Task: estimate the HSE06 result for rhombohedral Ta$_{5}$Si in No. 166 (remark: doubtful: the cells may differ in a second way, such as a distortion that only some of them made, so their differences needn't come from the stated change; without LO-TO splitting).
Answer: highest optical phonon frequency at Γ 505 1/cm

Q: What does rev-vdW-DF2 give for cubic ZrMnCoGe in No. 216 (remark: without LO-TO splitting)?
A: The highest optical phonon frequency at Γ is 243 1/cm.

Task: estimate the HSE06 result for ScAg2Zn in Fm-3m.
Answer: bulk modulus 89 GPa

Task: estimate the N12 result for rhombohedral AuAgCl$_{6}$ in No. 148 (-1% biaxial strain parallel to (0001)).
Answer: lowest zone-centre optic mode frequency (negative when imaginary) 71.17 1/cm

Task: estimate the AM05 result for trigonal Ag$_{2}$In$_{3}$ in No. 164.
Answer: D(E) averaged from about 0.2 eV below to about 0.2 eV above E$_{F}$ 0.398 states/eV per atom

Q: What does rVV10 give for monoclinic SnSe in No. 11?
A: The theoretical VBM–CBM gap is 0.51 eV.
As measured, SnSe (orthorhombic, Pnma) has a band gap of 0.9 eV.

Task: estimate the N12 result for tetragonal VGeSb in No. 107 (fixed VGeAs cell).
Answer: D(E) averaged from about 0.2 eV below to about 0.2 eV above E$_{F}$ 0.343 states/eV per atom and mean Fermi velocity ⟨v$_{F}$⟩ 3.177 10⁵ m/s

Task: estimate the r2SCAN+D4 result for BeCu4S4Te in R3m.
Answer: ΔH$_{f}$ -0.43 eV atom⁻¹

Task: estimate the PET-OMat-S (machine-learned potential) result for triclinic BiS$_{2}$ in No. 2 (remark: doubtful: it includes the strain energy of another functional's geometry).
Answer: ΔH$_{f}$ -0.25 eV atom⁻¹

Q: What does SOGGA11 give for tetragonal Ti$_{3}$Ni$_{2}$Ga in No. 123?
A: The D(E) averaged from about 0.4 eV below to about 0.4 eV above E$_{F}$ is 1.203 states/eV per atom.

Task: estimate the PBEsol result for CuNi5B6 in Cm.
Answer: V/N 8.7 Å^3/atom

Task: estimate the LDA result for tetragonal AgRuAu$_{2}$ in No. 119.
Answer: net spin moment 0.29 μ_B/atom

Task: estimate the PBEsol+D3 result for rhombohedral GaAl$_{3}$P$_{2}$Sb$_{2}$ in No. 160.
Answer: theoretical VBM–CBM gap 0.00 eV

Q: What does HSE06 give for monoclinic NiFBr in No. 11?
A: The largest local spin magnetic moment μ$_{spin}$ is 1.708 μB.

Task: estimate the PET-OMAD-S (machine-learned potential) result for tetragonal Ti$_{3}$Mo$_{2}$Rh in No. 123 (remark: without LO-TO splitting).
Answer: highest optical phonon frequency at Γ 291 1/cm

Q: What does r2SCAN give for tetragonal CdSn$_{3}$S$_{4}$ in No. 123?
A: The V/N is 23.6 Å^3/atom.

Task: estimate the PBEsol result for monoclinic CaTa$_{2}$O$_{6}$ in No. 12.
Answer: mass density 6.727 g/cm3, nearest-neighbor distance averaged over all atoms 1.924 Å, b-axis lattice constant 3.812 Å, c lattice constant 7.225 Å, β angle of the conventional unit cell 116.3 ° and mean separation ⟨d⟩ between tantalum and its 5 closest neighbors 1.971 Å

Task: estimate the LDA result for orthorhombic Hf$_{2}$Ta$_{2}$C$_{3}$N in No. 47.
Answer: D(E) averaged from about 0.2 eV below to about 0.2 eV above E$_{F}$ 0.231 states/eV per atom

Task: estimate the vdW-DF3-opt1 result for tetragonal ZrTe in No. 129 (+2.4% biaxial strain parallel to (001)).
Answer: V/N 25.0 Å^3/atom
As measured, unstrained ZrTe (P-6m2) has a volume of 23.63 Å³/atom (diffraction).

Q: What does HSE06 give for IrCo3Al4 in P4/mmm?
A: The V/N is 11.7 Å^3/atom.

Task: estimate the PET-OMAD-S (machine-learned potential) result for trigonal HgCdSTe in No. 156.
Answer: elastic stiffness c44 3.60 GPa, Poisson's ratio ν$_{H}$ in the Hill approximation 0.431, isotropic aggregate V$_{P}$ 2.918 km/s, polycrystalline shear wave velocity 1.018 km/s and θ$_{D}$^el 111.5 K

Task: estimate the SCAN result for Rh2CuSn in Fm-3m (on the lattice of Rh2CuGe).
Answer: D(E) averaged from about 0.2 eV below to about 0.2 eV above E$_{F}$ 0.323 states/eV per atom and mean Fermi velocity ⟨v$_{F}$⟩ 6.081 10⁵ m/s

Task: estimate the PBEsol result for AsBr3Mg3 in Pm.
Answer: ΔH$_{f}$ -1.15 eV atom⁻¹

Q: What does DD-PBE0 give for orthorhombic MgCd$_{2}$ZnO$_{4}$ in No. 38?
A: The theoretical VBM–CBM gap is 2.24 eV.